First-principles data

Calculations on InPS4 in I-4 (on the r2SCAN structure) with B3LYP yield a computed band gap of 3.8 eV. In experiments on it, the band gap is 3.44 eV.

With G0W0 from r2SCAN, we obtain for BiO(IO3) in Pca21 (on the r2SCAN+rVV10 structure) a computed band gap of 3.9 eV. When it is measured, the optical gap is 3.17 eV (powder, indirect, hydrothermal 72 h, 52 nm crystallites, diffuse reflectance Tauc plot).

Calculations on PbSiO3 in P2/c with r2SCAN, corrected for spin-orbit coupling yield a computed band gap of 3.3 eV.

With r2SCAN, we obtain for half-Heusler TiCoSb in F-43m a computed band gap of 1.2 eV.